Simulation summary

PET-OMat-S (machine-learned potential) gives delta-AuSn (#194) a GH of 19.22 GPa, a Young's modulus E in the Hill approximation of 52.61 GPa, an elastic constant C11 of 84.06 GPa, an elastic constant C12 of 56.46 GPa, an elastic constant C13 of 50.04 GPa and an elastic constant C33 of 127.2 GPa. Measurements on it find a Young's modulus of 87 GPa (nanoindentation).

SevenNet-0 (machine-learned potential) gives Fe2 Mn1 Ni1 (#166) a GH of 69.83 GPa, a Young's modulus E in the Hill approximation of 184.7 GPa, an elastic constant C11 of 309.6 GPa, an elastic constant C12 of 95.83 GPa, an elastic constant C13 of 79.48 GPa and an elastic constant C33 of 447.6 GPa.

SevenNet-0 (machine-learned potential) predicts that RuNi2Si6 (P-3m1) has a GH of 12.26 GPa, a Young's modulus E in the Hill approximation of 35.81 GPa, an elastic constant C11 of 163.5 GPa, an elastic constant C12 of 141.1 GPa, an elastic constant C13 of 142.8 GPa and an elastic constant C33 of 202.4 GPa.

MACE-MPA-0 (machine-learned potential) gives PtPdCo2 (C2/m) a GH of 92.76 GPa, a Young's modulus E in the Hill approximation of 240.0 GPa, a ν (Hill average) of 0.294, a polycrystalline P-wave velocity of 4.983 km/s, a S-wave velocity of the polycrystalline material of 2.693 km/s and a θD^el of 374.8 K.